Simulation summary

formula, symmetry, case, functional, calculated direct band gap [eV], measured
CaTiO₂Se, P3m1, -, GW (G₀W₀@PBEsol), 2.533, -
Cs₂AlGaS₄, C2, "+2.4% biaxial strain in the (001) plane, other dimensions held", MS2, 3.673, -
HfO2, P42/nmc, -, GW (G₀W₀@LDA), 6.544, "HfO2 (monoclinic, P21/c): smallest direct gap = 5.61 eV (powder, 300 K, diffuse reflectance)"
GeSiO4, I-4, -3% uniaxial strain along [100], GW (G₀W₀@PBE), 7.788, -
GeBi₃SbS₇, P3m1, -, hybrid DFT (HSE06), 1.024, -
rock-salt caesium chloride, Fm3̄m, -, GW (G₀W₀@LDA), 7.487, CsCl (Pm-3m): band gap = 8.3 eV
ZrGeSi4N8, Pm, "+3% uniaxial strain along [001], other dimensions held", HSE06@PBE, 3.712, -
beta-Y2Si2O7, C2/m, +3% uniaxial strain along [001], HSE06@PBE, 6.719, -
Hf₂GeO₆, P3̄m1, on the lattice of Hf2SnO6, DFT (PBEsol), 2.075, -
TeSiO₄, Cmmm, -, DFT (LDA), 0.872, -
tetragonal zirconium(IV) oxide, -, -1.2% uniaxial strain along [001], DFT (PBE), 4.024, "ZrO2 (tetragonal, P42/nmc): smallest direct gap = 5.87 eV (film, nanostructure, 5 nm layers in Al2O3 nanolaminate, Al2O3 absorption subtracted, optical transmission and reflection)"
In4Se3S, Cm, "+3% biaxial strain in the (100) plane, other dimensions held", r²SCAN+D3(BJ), 0.359, -
AlAsO₄ (aluminum orthoarsenate), I4̄, -, DFT (PBE), 4.507, -
Sr₂ZrSnO₆, C2/m, -, DFT (PBEsol), 3.751, -
MgSn₅O₆, P4mm, -, HSE06@PBE, 2.134, -
MgGeN₂ (magnesium germanium nitride), P3m1, -1% biaxial strain in the (0001) plane, HSE03, 1.120, "MgGeN2 (Pna21): band gap = 4.28 eV (film, optical transmittance)"